Computed values

## Cu₂CdSiTe₄ (Ama2), [100]–[010] shear strain: +4.5%
r2SCAN0 results
calculated smallest direct gap: 2.047 eV

## Mg₂WO₅ (Cmcm)
RS-DDH results
calculated smallest direct gap: 4.884 eV
median energy of the optical transitions: 9.592 eV

## Zr₂PtSiGe (I4/m), same cell size and shape as Ti₂PtSiGe
HSEsol results
calculated band gap: 0.00 eV

## In₂Ga₂P₃As (Pm), under biaxial strain of +1.5% in the (001) plane
r2SCAN meta-GGA results
volume: 24.1 Å³/atom

## H₆NiO₃F₃ (R3m)
GGA-PBEsol results
remark: doubtful
largest spin moment on one atom: 0.779 μB

## RuO2 (P42/mnm)
HSE06 hybrid DFT results
volume: 10.2 Å³/atom
experiment: volume 10.45 Å³/atom (diffraction)

## monoclinic hafnium dioxide, [010]–[001] shear strain: +3%
LMBJ results
remark: doubtful
hole mass (harmonic mean over directions): 2.634 m_e

## Ba₃W₂O₉ (R3̄m)
r2SCAN meta-GGA results
shear modulus (Hill average): 61.48 GPa
Young's modulus (Hill average): 155.6 GPa
elastic constant C11: 223.2 GPa
elastic constant C12: 73.44 GPa
elastic constant C13: 61.52 GPa